Ni₅V in Cmmm, #65 by N12 → average DOS within approximately ±0.4 eV of the Fermi level 1.115 states/eV per atom
CdMgSe₂ in I-42d, #122 by r2SCAN → highest phonon frequency at q = 0 for the cell used in the calculation 290.9 cm⁻¹
Al₅GaSbAs₅ in P3m1, #156 by PBEsol → cell volume per atom 23.8 Å3/atom
CaAlYZn in P4mm by SOGGA → cell volume per atom 23.1 Å3/atom
AgSbTe in C2/c by r2SCAN → theoretical band gap 0.46 eV
FeB-type MnB in Pnma, #62 by r2SCAN → cell volume per atom 8.3 Å3/atom; vs experiment: volume 8.59 Å³/atom (300 K, diffraction)
Ti2Pt2SnSi in P-4m2, on the lattice of Ti2Pt2GeSi by HSE06 → theoretical band gap 1.61 eV
Ba2ZnCuP2 in P-6m2 by PET-OMat-S (machine-learned potential) → incompressibility 53 GPa
Al₃B₂NAs₄ in R3m, #160, on the lattice of Ga3B2NAs4 by PBEsol → lowest ω_opt(Γ) (< 0 if imaginary) 57.82 cm⁻¹
V₃NbSc₄Si₄ in I-42m, #121 by r2SCAN → total magnetic moment per atom 0.20 Bohr magnetons per atom
BiTaTi₂ in P4/mmm, #123 by PET-OMat-S (machine-learned potential) → modulus of rigidity (Hill average) 51.78 GPa, VRH Young's modulus 135.4 GPa, C11 181.1 GPa, C12 104.4 GPa, C13 75.78 GPa, C33 184.2 GPa
AgIr₂Ru₃ in P3m1, #156 by HSE06 → theoretical band gap 0.00 eV
beta-Ga2O3 in C2/m, -1.5% biaxial strain in the (010) plane by r2SCAN → κ_l,avg (300 K) 18.90 W/(m·K), mean κ_lat of the monoisotopic crystal at room temperature 19.11 W/(m·K); vs experiment: unstrained Ga2O3 (β, C2/m): thermal conductivity 0.2 W/(cm K)
NbPd2 in I4/mmm by WC → average DOS within approximately ±0.2 eV of the Fermi level 0.726 states/eV per atom, Fermi velocity averaged over the Fermi surface 3.201 10⁵ m/s
LiHfRhPb in F-43m by PET-OMAD-S+D3(BJ) (machine-learned potential) → E_f -0.53 eV atom⁻¹
GaCu₆Ge in P-6m2, #187 by r2SCAN-L → E_f -0.02 eV atom⁻¹
CsKNa2Te2 in P4mm by LDA → theoretical direct gap E_g,dir 1.709 eV
Cd3ZnO4 in P-43m by WC (remark: without LO-TO splitting) → highest phonon wavenumber at q = 0 (without LO–TO splitting) 513 cm⁻¹
Ga₄PtCu₃ in P4/mmm, #123 by r2SCAN → density 9.951 g/cm³, mean nearest-neighbour distance 2.650 Å, unit-cell parameter a 2.757 Å, cell parameter along the c axis 14.59 Å, d_avg (Cu site to first-shell neighbours) 2.735 Å
TaScO₄ in Cmmm, #65 by LDA (remark: doubtful) → m_e* 0.82 m0
Co₈B₃C in P422, #89 by PBEsol → lowest ω_opt(Γ) (< 0 if imaginary) -247.9 cm⁻¹
CoW₃ in Pm-3n, #223 by SCAN → total magnetic moment per atom 0.53 Bohr magnetons per atom
Sr2AlNbO6 in Fm-3m, +4.5% uniaxial strain along [111] by PBEsol → cell volume per atom 12.0 Å3/atom
HgBeMg₂Te₄ in P-42m, #111 by r2SCAN → E_f -0.66 eV atom⁻¹
Al₂GaP₃ in I-4m2, #119, +2.4% uniaxial strain along [001], other dimensions held by HSE06 → theoretical direct gap E_g,dir 2.690 eV
Mg₃Hg₃S₅Te in P3m1, #156 by MACE-MPA-0 (machine-learned potential) (remark: without LO-TO splitting) → highest phonon wavenumber at q = 0 (without LO–TO splitting) 355 cm⁻¹
Ga₆Sb₃Se₂S in C2/m, #12 by PBEsol (remark: doubtful: the cell and its end members may not have kept one structure) → ΔH_mix relative to Ga₂SbSe (R-3m) and Ga₂SbS (R-3m) 1.202 meV atom⁻¹
MgHfNi4 in F-43m by r2SCAN → average DOS within approximately ±0.2 eV of the Fermi level 0.669 states/eV per atom, unscreened plasma energy averaged over polarisation directions 3.403 eV, directionally averaged resistivity–mean free path product 12.52 10⁻¹⁶ Ω m²
CdAg₂SiSe₄ in I-42m, #121 by r2SCAN → lowest ω_opt(Γ) (< 0 if imaginary) 27.41 cm⁻¹, κ_l,avg (300 K) 0.543 W/(m·K), κ_L perpendicular to c at room temperature 0.587 W/(m·K), c-axis lattice thermal conductivity at room temperature 0.453 W/(m·K), mean κ_lat of the monoisotopic crystal at room temperature 0.545 W/(m·K)
Ge₃Se₄O₂ in P1, #1 by PBEsol → hole conductivity effective mass (directional harmonic mean) 1.043 m0, modulus of rigidity (Hill average) 18.05 GPa, VRH Young's modulus 44.63 GPa, highest phonon frequency at q = 0 for the cell used in the calculation 751.8 cm⁻¹, ΔH_mix relative to GeO₂ (P3121) and GeSe₂ (P3121) 62.41 meV atom⁻¹, VRH Poisson's ratio 0.236
loellingite FeAs₂, at 2 GPa by PBEsol → incompressibility 169 GPa
IrTi₃Hf₂ in R-3m, #166 by r2SCAN → average DOS within approximately ±0.4 eV of the Fermi level 1.214 states/eV per atom, highest phonon frequency at q = 0 for the cell used in the calculation 353.8 cm⁻¹